D024 Pt₃Ti (P6₃/mmc), (0001) facet, 4.5 Å film
functional: HSEsol
work function: 5.59 eV
experimental value: Pt3Ti (Pm-3m): work function 5.02 eV (single crystal, (111) face, ultraviolet photoelectron spectroscopy)

Ag₃AlCu₁₂ (Immm)
functional: PET-OMAD-S (machine-learned potential)
formation energy: 0.01 eV/atom

VB (Pnma)
functional: LDA
calculated band gap: 0.00 eV
experimental value: VB (Cmcm): band gap 0 eV (metallic, no gap)

In₂Sc₃YN₆ (Pm), Pb_In center (site 2 of 2), 1 in 4
functional: r²SCAN
calculated widest gap near the Fermi level: 1.199 eV
calculated gap between filled and empty levels: 0.000 eV